Computed values

Al5InAs3P3 (No. 1), +3.6% uniaxial strain along [100] by rSCAN → calculated electronic band gap 1.65 eV
L10 PtPd (No. 123), +1.5% biaxial strain in the (001) plane, other dimensions held by PBE → calculated electronic band gap 0.00 eV
Sc2In3GaN6 (No. 99) by revPBE (remark: doubtful: it includes the strain energy of another functional's geometry) → E_form -0.49 eV per atom
TaAl12 (No. 204) by PBE → density 3.726 g/cc, average nearest-neighbour interatomic distance 2.777 Å, a 7.662 Å, ⟨dNN⟩ (Ta site, 12-fold coordination) 2.777 Å
Ti2Ga (P63/mmc), at 5 GPa by LDA → density of states N(E) averaged over approximately EF ± 0.2 eV 1.073 states/eV per atom
NiAs-type IrSn (No. 194), +3% uniaxial strain along [1-100] by PET-OMat-S (machine-learned potential) → mean atomic volume 20.1 Å³/atom [experiment: unstrained IrSn (P63/mmc): volume = 19.05 Å³/atom (diffraction)]
Cu2PI (No. 166) by PET-OMat-S (machine-learned potential) → lowest optical-branch frequency at the BZ center (negative for an imaginary mode) -35.29 cm⁻¹
W2PtS6 (No. 156) by LDA → mean atomic volume 17.1 Å³/atom
TaNbAl10 (No. 149), +1.5% biaxial strain in the (0001) plane by PBE → perpendicular strain ε⊥ along the (0001) normal -1.226 %
RhCu (Cm) by PBEsol (remark: doubtful: it includes the strain energy of another functional's geometry) → E_form 0.08 eV per atom
wurtzite InP (P63mc) by PBE → C33 118.6 GPa, C44 25.58 GPa
Pb2TiSnO6 (R3m) by MACE-MPA-0 (machine-learned potential) → lowest optical-branch frequency at the BZ center (negative for an imaginary mode) -99.14 cm⁻¹
rutile TaO2 (P42/mnm) by PBEsol → density of states N(E) averaged over approximately EF ± 0.2 eV 0.413 states/eV per atom
Cu3Se2Te (No. 156), +2% biaxial strain in the (0001) plane, other dimensions held by PBEsol → average nearest-neighbour interatomic distance 2.450 Å, d_min(Cu–first shell) 2.373 Å, maximum distance from Cu to its first-shell neighbors 2.758 Å
Hf3Mo3C2N4 (No. 156) by LDA → density of states N(E) averaged over approximately EF ± 0.4 eV 0.405 states/eV per atom
MgInAlO4 (R3m), at 1.5 GPa by PBEsol → relative volume variation -0.874 %